Simulation summary

We ran DFT-PBE on AuInSTe (R3m) and found that its average DOS within approximately ±0.2 eV of the Fermi level is 0.084 states/eV per atom.

We ran DFT-PBEsol on Sc (Fm-3m) and found that its B_0 is 54 GPa. Measurements on Sc (P63/mmc) find a bulk modulus of 56.6 GPa (CRC Handbook value).

We ran SevenNet-0 (machine-learned potential) on TaOS (Cmmm) (remark: without LO-TO splitting) and found that its maximum zone-center phonon frequency (no LO-TO splitting) is 559 1/cm.

When ordered HgS0.5Se0.5 (Pmn2_1) is calculated with DFT-PBEsol, the cell volume per atom is 27.2 Å³/atom.

We ran optB88-vdW on dhcp Al (at 6 GPa) and found that its lowest Γ-point phonon frequency excluding acoustic modes (imaginary reported as negative) is 76.56 1/cm.

We ran DFT-PBE on HfTiN (Cmmm) and found that its cell parameter a is 7.036 Å, its lattice parameter b is 7.544 Å, its unit-cell edge length c is 3.152 Å, its ρ_calc is 9.543 g cm⁻³, its average nearest-neighbor distance is 2.140 Å and its shortest N–neighbor distance in the first coordination shell is 2.108 Å.

When vacancy-ordered double perovskite K2PtBr6 is calculated with DFT (LDA), the cell parameter a is 9.989 Å, the ρ_calc is 5.016 g cm⁻³, the average nearest-neighbor distance is 2.693 Å, the shortest Br–neighbor distance in the first coordination shell is 2.453 Å and the d_max from Br to its first coordination shell is 2.453 Å. Measurements on it find a = 10.38 Å (K2PtCl6 type (J1_1)) and a density of 4.54 g/cm³.

We ran PET-OMat-S+D3(BJ) (machine-learned potential) on Si3As3N (P6_3/m) (+1.5% biaxial strain in the (0001) plane) and found that its cell volume per atom is 20.5 Å³/atom.

We ran DFT (LDA) on Mn2CoPd (P4/mmm) (+2% uniaxial strain along [001]) and found that its calculated E_gap is 0.00 eV.

When Cd2BiBr (R-3m) (at 2 GPa) is calculated with DFT-r2SCAN, the calculated E_gap is 0.00 eV.

When ordered Hf0.5Zr0.5O2 (Pban) is calculated with HSE06@PBE, the calculated E_gap is 6.25 eV.

We ran rev-vdW-DF2 on MoSSe (P-6m2) (+3% uniaxial strain along [11-20]) and found that its harmonic average of the effective mass of holes over crystal directions is 0.780 m_0, its total energy per atom referenced to zero strain is 8.874 meV per atom and its uniaxial stress (+ tensile, − compressive) is 4.920 GPa.

We ran DFT-PBEsol on Sc2InN3 (I4/mmm) and found that its formation energy per atom is -1.30 eV per atom.

We ran PET-OMat-S (machine-learned potential) on In5GaSbPAs4 (Pm) and found that its formation energy per atom is -0.19 eV per atom.

When ordered CoSi0.5Ge0.5 (Pmc2_1) (+1.6% uniaxial strain along [100], other dimensions held) is calculated with DFT-PBE, the average nearest-neighbor distance is 2.319 Å, the shortest Ge–neighbor distance in the first coordination shell is 2.343 Å and the d_max from Ge to its first coordination shell is 2.701 Å.

We ran PBE+D3(BJ) on AlN (+1% uniaxial strain along [1-100]) and found that its calculated E_gap is 4.12 eV. In the lab, unstrained AlN (wurtzite, P63mc) shows a band gap of 6.2 eV (298 K).

We ran PET-OMAD-S (machine-learned potential) on Pb4CdSe3Te2 (Cm) and found that its lowest Γ-point phonon frequency excluding acoustic modes (imaginary reported as negative) is 34.40 1/cm.

We ran DFT-PBEsol on CuPt (P-6m2) and found that its mean Fermi velocity ⟨v_F⟩ is 7.297 10⁵ m/s.

We ran DFT-PBEsol on a 2D slab of GeSSe (-1.6% biaxial strain in its plane) (remark: doubtful) and found that its E_vac − E_F is 5.31 eV.

We ran DFT-PBEsol on Cs2PdI6 (I4/mmm) (+1% biaxial strain in the (001) plane, other dimensions held) (remark: doubtful: the gap is so narrow that the bands may be inverted) and found that its harmonic average of the effective mass of holes over crystal directions is 1.024 m_0.

When Mn3Co6Ga2Sb (P-3m1) is calculated with DFT-PBE, the cell volume per atom is 12.3 Å³/atom.

We ran HSE06@PBE on ordered Mg0.5Zn0.5O (P3m1) (+1.5% shear strain between [1-100] and [11-20]) and found that its calculated E_gap is 3.44 eV. When Mg0.5Zn0.5O (alloy, P63mc) is measured, the band gap is 4.5 eV (film).

When CaPbZrNbO6 (P4mm) (at 5 GPa) is calculated with DFT-r2SCAN, the cell volume per atom is 13.4 Å³/atom.

We ran DFT-PBE on a 2D slab of GaGe2SbS5 and found that its calculated E_gap is 0.68 eV.

When cubic CdSe (F-43m) (+2% biaxial strain in the (001) plane, other dimensions held) is calculated with bond-order (force field), the total energy per atom referenced to zero strain is 7.968 meV per atom and the mean in-plane stress σ_∥ (positive = tensile) is 2.164 GPa.

When calcite-type InBO3 (R-3c) is calculated with WC, the cell volume per atom is 10.5 Å³/atom. Experiment gives InBO3 (R-3c) a volume of 10.36 Å³/atom (296 K, diffraction).

When PdPtGe2 (Pmn2_1) is calculated with LDA (VWN), the average DOS within approximately ±0.2 eV of the Fermi level is 0.284 states/eV per atom.

We ran DFT-PBE on Ti2Si3C5 (R3m) (-1.5% biaxial strain in the (0001) plane) and found that its cell parameter a is 3.127 Å, its unit-cell edge length c is 39.95 Å, its ρ_calc is 3.535 g cm⁻³, its average nearest-neighbor distance is 1.923 Å, its shortest C–neighbor distance in the first coordination shell is 1.893 Å and its d_max from C to its first coordination shell is 2.091 Å.

We ran DFT-PBE on ZrCuInBi (P4/nmm) and found that its cell volume per atom is 21.4 Å³/atom.

When ordered In0.8Ga0.2P (Imm2) (-1.5% uniaxial strain along [001]) is calculated with DFT-PBEsol, the cell volume per atom is 24.1 Å³/atom.

We ran DFT-PBE on LiBaGaF6 (P-31c) (+0.5% uniaxial strain along [0001]) and found that its cell volume per atom is 15.3 Å³/atom.

We ran SevenNet-l3i5 (machine-learned potential) on In2PSb (P3m1) (+1% uniaxial strain along [0001]) and found that its cell volume per atom is 31.8 Å³/atom.